First-principles data

Fe1 H4 Ni1 O4 in P2/m was studied in r2SCAN+rVV10, where its net moment equals 0.60 μB/atom.
delafossite CuRhO2 in R-3m (+1.6% uniaxial strain along [1-100], other dimensions held) was studied in optB88-vdW (remark: doubtful), where its mean electron mass equals 0.56 m_e.
Within MACE-MPA-0 (machine-learned potential), PdNi3Si4 in Pm (remark: without LO-TO splitting) is found to have a top optical phonon of 374 cm-1.
Within r2SCAN, zinc-blende aluminum monophosphide in F-43m (+1.6% uniaxial strain along [110], other dimensions held) is found to have a static permittivity of 9.6. Experimentally, unstrained AlP (F-43m) has a static permittivity of 9.8 (compilation).
LiGaS2 in P3m1 was studied in PBE, where its lowest optical phonon at the zone centre (negative if imaginary) equals 79.68 cm⁻¹.
Hg2 S6 Te1 Zn5 in R3m (+2% biaxial strain in the (0001) plane) was studied in SevenNet-l3i5 (machine-learned potential), where its energy relative to the unstrained cell equals 5.412 meV/atom and its mean in-plane stress, positive in tension equals 1.813 GPa.
Mn1 O2 Zn1 in P3m1 was studied in MACE-MPA-0 (machine-learned potential) (remark: not the ground state), where its elastic constant C44 equals 24.13 GPa, its Poisson's ratio (Hill average) equals 0.381, its longitudinal speed of sound in a polycrystal equals 5.540 km/s, its transverse speed of sound in a polycrystal equals 2.426 km/s and its elastic Debye temperature equals 344.8 K.
Within PBEsol, TaMo7 in C2/m is found to have a density of states within about 0.2 eV of the Fermi level of 0.547 states/eV per atom.
Within r2SCAN+rVV10, Re1 S1 Te3 W1 in P3m1 is found to have a volume of 23.9 Å³/atom.
Within r2SCAN, zinc-blende indium monoarsenide is found to have a volume of 28.5 Å³/atom. As measured, it has a volume of 27.79 Å³/atom (diffraction).
Within SevenNet-0 (machine-learned potential), LiAuCl2 in R-3m (remark: without LO-TO splitting) is found to have a top optical phonon of 264 cm-1.
Ag1 Sb3 V2 in P-4m2 was studied in PET-OMat-S (machine-learned potential) (remark: without LO-TO splitting), where its top optical phonon equals 228 cm-1.
Within PBEsol, BaSrV2O6 in P-6m2 is found to have a net moment of 0.04 μB/atom.
Within PBEsol, ZrSiO4 (zirconium(IV) silicate) in P2_1 is found to have a mean electron mass of 1.25 m_e.
Within RPBE, Al4 Ti1 W1 in Amm2 (+2% uniaxial strain along [001]) is found to have a density of states within about 0.2 eV of the Fermi level of 0.604 states/eV per atom.
ordered Ge0.5Si0.5O2 in P2_1 was studied in LAK (remark: doubtful: it includes the strain energy of another functional's geometry), where its energy of formation equals -2.41 eV/atom.
ordered AlP0.5As0.5 in R3m was studied in PBE+D3(BJ), where its calculated band gap equals 1.35 eV.
Within PBE+U, Mn4 O5 Pt1 in P2/m is found to have a volume of 13.3 Å³/atom.
Cu4O2SeS in P2 (-0.75% biaxial strain in the (001) plane) was studied in PBEsol, where its volume equals 14.0 Å³/atom.
Within SevenNet-l3i5 (machine-learned potential), Al2 La1 Ni1 in Cmmm (+0.75% biaxial strain in the (001) plane) is found to have a volume of 20.5 Å³/atom.
Within PBE+D3(BJ), S4 Se2 Sn3 in C2/m (C2/m order with 50% unlike pairs) is found to have a volume of 23.5 Å³/atom.
Within r2SCAN+rVV10, Al2 B3 Ga1 N6 in P3m1 (at 2 GPa) is found to have a calculated band gap of 0.00 eV.
Within PBE, B2 C1 Cr2 in Cmcm is found to have a volume of 7.8 Å³/atom.
Within LDA, cubic perovskite monostrontium ruthenate (remark: not the ground state; doubtful: it includes the strain energy of another functional's geometry) is found to have an energy of formation of -2.10 eV/atom.